| formula | symmetry | system | functional | remark | result | experiment |
|---|---|---|---|---|---|---|
| HfTiSe2Te2 | P2/m | sheet, 1 layer | PBE+D3(BJ) | - | work function 4.9 eV | - |
| geikielite (magnesium titanate) | - | (11-20)-oriented surface, 7.6 Å thick film | PBEsol | doubtful: it includes the strain energy of another functional's geometry | surface energy 1.5 J/m^2 | - |
| Cd2Zn8S8TeSe | Pm | - | PET-MAD-S 1.6 (machine-learned potential) | - | Voigt–Reuss–Hill shear modulus 26.98 GPa; VRH-averaged elastic modulus E 71.18 GPa; maximum phonon frequency at Γ (simulation cell) 340.9 cm^-1; CdZn₄S₄Te–CdZn₄S₄Se mixing energy (R3m endmembers as reference) 0.845 meV/atom | - |
| Al2 Ga1 N4 Sc1 | Pm | - | SCAN | - | theoretical widest gap in the density of states around EF 3.679 eV; theoretical occupied-unoccupied gap 3.679 eV | - |
| Ta2AsPO10 | C2 | - | r2SCAN | doubtful | harmonic mean of the directional hole effective masses 3.181 mₑ | - |
| ZrTa2C3 | P-3m1 | - | PBEsol | - | near-Fermi-level density of states (DOS, window half-width ≈ 0.4 eV) 0.299 states/eV per atom | - |
| TiS2 | P-3m1 | sheet, 3 layers | LDA | doubtful | near-Fermi-level density of states (DOS, window half-width ≈ 0.2 eV) 0.184 states/eV per atom | - |
| magnesium niobate(100) | P-42₁m | 7.1 Å thick film | PBEsol | - | conduction band minimum below the vacuum level 4.8 eV | - |
| perovskite barium zirconium sulfide | Pnma | - | PBEsol | - | theoretical bandgap energy 1.0 eV | band gap = 1.88 eV (powder, diffuse reflectance) |
| Cd1 O3 Zn2(100) | Cmc2₁ | 5.1 Å thick film | PBE | - | theoretical bandgap energy 1.5 eV | - |
| chromium(III) oxychloride | - | point defect V_O× in a sheet, 24-site supercell | vdW-DF-C09 | - | total spin magnetic moment of the cell 24 μ_B; maximum local spin moment 2.811 μ_B | - |
| HfZrS4 | P2/m | under +2% of biaxial strain in the (100) plane ({0001} on the underlying hexagonal axes) | r2SCAN+rVV10 | - | theoretical widest gap in the density of states around EF 1.120 eV; theoretical occupied-unoccupied gap 1.120 eV | - |
| β-gallium(II) sulfide | - | isolated sheet, number of layers: 3 | optB86b-vdW | - | conduction band minimum below the vacuum level 4.1 eV | - |
| FeB-type lanthanum monosilicide | - | point defect V_La×, 32-atom supercell, Si-rich conditions | PBEsol | - | energy of formation 1.6 eV | - |
| Al2 Rh1 Ru3 Ti2 | P4/mmm | - | PBEsol | - | near-Fermi-level density of states (DOS, window half-width ≈ 0.4 eV) 0.431 states/eV per atom | - |
| α-GeSe | Pnma | sheet, 4 layers | HSE06@PBE | - | ionization potential (IP) 4.8 eV | GeSe (orthorhombic (GeS-type, Pnma)): ionisation energy = 5.47 eV (photoemission) |
| ullmannite-type NiSbSe(001) | - | 12.1 Å thick film | r2SCAN | - | work function 4.7 eV | - |
| B20 chromium monosilicide | - | point defect V_Cr×, 32-atom supercell, Si-rich conditions | r2SCAN | doubtful: it includes the strain energy of another functional's geometry | energy of formation 1.1 eV | - |
| CoAgIr | Imm2 | - | PBE | - | total magnetic moment per atom 0.7 μB/atom | - |
| Zn2SeTe | P3m1 | - | SevenNet-0 (machine-learned potential) | - | lowest zone-centre optic mode frequency (negative when imaginary) 44.07 cm^-1 | - |
| Al1 B8 Ga1 Lu2(010) | Amm2 | 9.2 Å thick film | r2SCAN | - | near-Fermi-level density of states (DOS, window half-width ≈ 0.2 eV) 0.328 states/eV per atom | - |
| C2 Ge1 Si1 | P-4m2 | point defect Ge_Si×, supercell size: 32 atoms, reference: pure elements | PBEsol | doubtful: it includes the strain energy of another functional's geometry | energy of formation 1.2 eV | - |
| hcp Fe | P63/mmc | (10-11) surface, 5.6 Å film | PBE | doubtful | work function 5.0 eV | Fe (Im-3m): work function = 4.67 eV |
| As1 Ga1 P2 Se6 | R3 | isolated sheet, 1 ML | rVV10 | - | ionization potential (IP) 5.3 eV | - |